## Ta2W4C5N (space group Cm)
DFT-PBEsol results
atomic volume: 10.5 Å³/atom

## body-centered cubic Ta
DFT-PBEsol results
atomic volume: 17.7 Å³/atom
experiment: volume 18.06 Å³/atom (diffraction)